Task: estimate the HSE result for CdSnP$_{2}$ chalcopyrite (+2.25% shear strain between [001] and [100]).
Answer: lowest optical phonon at the zone centre (negative if imaginary) 62.37 cm⁻¹

Q: What does PET-OMat-S (machine-learned potential) give for ordered In$_{0.8}$Ga$_{0.2}$As$_{0.2}$Sb$_{0.8}$ in No. 160 (at 3 GPa)?
A: The lowest optical phonon at the zone centre (negative if imaginary) is 16.94 cm⁻¹.

Q: What does HSE give for stannite-type Cu$_{2}$ZnGeSe$_{4}$ (-1% biaxial strain in the (001) plane)?
A: The volume is 21.9 Å³/atom.
In the lab, unstrained Cu2ZnGeSe4 (I-42m) shows a volume of 21.73 Å³/atom (diffraction).

Q: What does r²SCAN give for Ba1 O8 Pd1 V2 in No. 147?
A: The lattice constant a is 5.148 Å, the lattice constant c is 7.415 Å, the density is 4.622 g/cm³ and the mean distance to the nearest neighbour is 1.826 Å.

Q: What does PET-MAD-S 1.6 (machine-learned potential) give for orthorhombic Cu$_{2}$GeSe$_{3}$ (-1% biaxial strain in the (001) plane) (remark: without LO-TO splitting)?
A: The highest zone-center phonon is 267 cm-1.

Task: estimate the r²SCAN result for As1 Be1 Cs1 in No. 129.
Answer: formation energy -0.42 eV/atom

Q: What does HSE give for C2 Ga1 Hf4 P1 in No. 187?
A: The calculated band gap is 0.00 eV.

Task: estimate the MACE-MPA-0 (machine-learned potential) result for Pt1 Sn2 Ti6 in No. 189.
Answer: bulk modulus 123 GPa

Q: What does LDA give for Li3ScPd4 in Im-3m?
A: The formation energy is -0.59 eV/atom.

Task: estimate the r²SCAN+rVV10 result for WCr2O8 in P-3m1.
Answer: volume 13.4 Å³/atom

Q: What does r²SCAN give for ordered Zn$_{0.5}$Cd$_{0.25}$Hg$_{0.25}$S$_{0.75}$Se$_{0.25}$ in No. 38?
A: The volume is 23.2 Å³/atom.

Q: What does LDA give for Na1 Sc1 Te2 in No. 164?
A: The electron effective mass is 0.67 m_e.

Task: estimate the optB88-vdW result for 3R graphite (C) (+2.25% shear strain between [1-100] and [11-20]).
Answer: lowest optical phonon at the zone centre (negative if imaginary) 842.6 cm⁻¹

Task: estimate the rev-vdW-DF2 result for alpha-MoTe$_{2}$.
Answer: lowest optical phonon at the zone centre (negative if imaginary) 24.76 cm⁻¹, mean lattice thermal conductivity at 300 K 15.68 W/(m K), lattice thermal conductivity across the c axis at 300 K 22.32 W/(m K), lattice thermal conductivity along the c axis at 300 K 2.413 W/(m K) and mean lattice thermal conductivity at 300 K with a single isotope of each element 16.66 W/(m K)
Measurements on it find a thermal conductivity of 19 W/(m K) (single crystal, in the basal plane, 300 K, beam-offset TDTR) and a thermal conductivity of 2.5 W/(m K) (single crystal, along c, 300 K, TDTR).

Task: estimate the r²SCAN result for Cu3 Ge2 Ni4 in No. 164.
Answer: density of states within about 0.2 eV of the Fermi level 0.546 states/eV per atom

Q: What does HSE give for ordered Ga$_{0.5}$Al$_{0.5}$BAs$_{2}$ in No. 8?
A: The calculated band gap is 1.31 eV.

Q: What does r²SCAN give for ordered ZrNiGe$_{0.5}$Si$_{0.5}$ in No. 99?
A: The resistivity from phonons at 300 K (in the basal plane) is 27.13 μΩ cm, the resistivity from phonons at 300 K (along c) is 53.58 μΩ cm, the electron-phonon coupling constant λ is 0.231 and the electrons' mean free path at 300 K is 6.980 nm.

Q: What does rev-vdW-DF2 give for MgGeO$_{3}$ ilmenite?
A: The lattice constant a is 4.984 Å, the lattice constant c is 13.80 Å, the density is 4.866 g/cm³, the mean distance to the nearest neighbour is 1.910 Å and the shortest distance from Mg to another atom is 2.027 Å.
In the lab, it shows a = 4.932, c = 13.723 Å (ilmenite, 40 K, X-ray powder diffraction) and a density of 4.97 g/cm³ (ilmenite).

Q: What does HSE give for Hg1 In1 N1 O1 in No. 26?
A: The formation energy is -0.07 eV/atom.

Q: What does r²SCAN give for Cu2 Ge1 Hg1 S2 Te2 in No. 42 (-1.6% biaxial strain in the (010) plane)?
A: The volume is 23.7 Å³/atom.

Task: estimate the GW (G₀W₀@PBE) result for B1 N1 in No. 194 (started as NiAs type).
Answer: calculated band gap 2.01 eV
In experiments on B1 N1 (hexagonal, P63/mmc), the band gap is 5.97 eV (bulk).

Task: estimate the r²SCAN result for Br5 Mo1 O1 Rb2 in No. 107.
Answer: volume 32.1 Å³/atom

Q: What does evGW@r²SCAN give for Hg2 Mg1 Te3 in No. 36?
A: The calculated smallest direct gap is 1.221 eV.

Q: What does r²SCAN give for Be1 Mg3 S1 Te3 in No. 8?
A: The static dielectric constant is 7.9.